First-principles data

InGaS₃ (space group P6₁) by r²SCAN → calculated largest energy gap near the Fermi level 2.624 eV, calculated gap between the highest occupied and lowest unoccupied levels 2.624 eV [experimental value: band gap = 2.73 eV (imaging spectroscopic ellipsometry)]